| crystal | symmetry | system | method | remark | cell volume per atom [A^3/atom] | measured |
|---|---|---|---|---|---|---|
| ordered InP₀.₈Sb₀.₂ | I4̄m2 | - | PET-MAD-S 1.6+D3(BJ) (machine-learned potential) | - | 27.0 | - |
| Ti2RuAl | P4/mmm | - | PET-OMat-S (machine-learned potential) | - | 15.4 | - |
| TiPdAgSi | F-43m | - | PET-MAD-S 1.6 (machine-learned potential) | - | 15.0 | - |
| zincblende aluminum monophosphide | - | - | GFN1-xTB (tight binding) | - | 21.5 | - |
| ZrSi₃C₄ | P3m1 | - | DFT-r2SCAN | - | 11.7 | - |
| Pd3Pb2S2 | R-3m | - | DFT-PBEsol | - | 20.1 | - |
| Ba₂SnO₄ (dibarium stannate) | Pnma | - | rigid-ion Morse (force field) | - | 19.5 | Ba2SnO4 (I4/mmm): volume = 16.17 Å³/atom (diffraction) |
| VTa₃O₁₀ | Pm | P = 5 GPa | MACE-MPA-0 (machine-learned potential) | - | 13.4 | - |
| ordered AgCl₀.₅Br₀.₅ | Fd3̄m | - | DFT-PBE | - | 23.5 | - |
| Ge₂SbAlTe₅ | P3m1 | +2% isotropic strain within the (0001) plane | DFT (LDA) | - | 27.7 | - |
| VFe | Pm-3m | - | DFT-r2SCAN | doubtful | 12.6 | volume = 12.32 Å³/atom (diffraction) |
| TiCu | P-6m2 | at 1.5 GPa | EAM (force field) | doubtful: it relaxed to a cell whose proportions differ from the given one's by over 8% | 14.8 | TiCu (P4/mmm) at ambient pressure: volume = 14.08 Å³/atom (diffraction) |
| CuAu-type copper indium ditelluride | - | P = 2 GPa | DFT (LDA) | - | 28.3 | CuInTe2 (I-42d) at ambient pressure: volume = 29.33 Å³/atom (diffraction) |
| ordered PbZnS₁.₇₅Se₀.₂₅ | Cm | - | DFT (LDA) | - | 22.8 | - |
| ordered Zr₀.₅Ti₀.₅SiO₄ | P321 | P321 ordered phase, 0% dissimilar pairs | DFT-r2SCAN | - | 19.4 | - |
| Cu2OSe | P-6m2 | - | PBE+U | - | 13.4 | - |
| PbF2 | Fm-3m | - | DFT-PBE | - | 18.2 | volume = 18.02 Å³/atom (diffraction) |
| TlLa₃ | Pm3̄m | +1.5% isotropic strain within the (001) plane | PET-MAD-S 1.6 (machine-learned potential) | - | 32.8 | unstrained TlLa3 (Pm-3m): volume = 33.75 Å³/atom (diffraction) |
| Hf₃CN₂ | P3̄m1 | -0.8% isotropic strain within the (0001) plane | PET-MAD-S 1.6 (machine-learned potential) | - | 11.8 | - |
| ScInAl4N6 | Cm | -1.5% biaxial strain in the (010) plane | DFT-PBEsol | - | 11.5 | - |
| tausonite (strontium titanium trioxide) | - | -0.8% strain applied along the [110] axis | r2SCAN+rVV10 | - | 11.9 | unstrained SrTiO3 (Pm-3m): volume = 11.85 Å³/atom (diffraction) |
| NbP (niobium monophosphide) | P6̄m2 | +1% isotropic strain within the (0001) plane | PET-OMAD-S (machine-learned potential) | - | 15.7 | - |
| Ga₄P₃N | P4̄3m | - | DFT-PBE | - | 18.3 | - |
| ZrSi₃O₈ | P3 | -0.8% strain applied along the [0001] axis | PET-OMAD-S (machine-learned potential) | - | 18.5 | - |
| CdPbTe₂ | C2/m | -1% isotropic strain within the (001) plane | DFT-PBE | - | 31.3 | - |
| Mg2Cd2ZnHgTe6 | C2 | - | DFT (LDA) | - | 31.7 | - |
| GeSi₂O₆ | C222 | +3% isotropic strain within the (010) plane | DFT-PBE | - | 15.2 | - |
| HfO₂ (hafnium(IV) oxide) | Pbca | - | DFT-PBE | - | 11.7 | volume = 11.04 Å³/atom (diffraction) |
| defect chalcopyrite Al₂HgTe₄ | - | P = 2 GPa | PET-OMAD-S+D3(BJ) (machine-learned potential) | - | 28.5 | - |
| CoLa₃Br₃ | Pm3̄m | - | DFT-PBE | - | 31.5 | - |
| ordered Hf₀.₅Zr₀.₅SiO₄ | P2 | - | SevenNet-l3i5 (machine-learned potential) | - | 11.6 | - |
| ordered W₀.₅Mo₀.₅O₃ | P2₁/m | -2% strain applied along the [001] axis | rev-vdW-DF2 | - | 12.5 | - |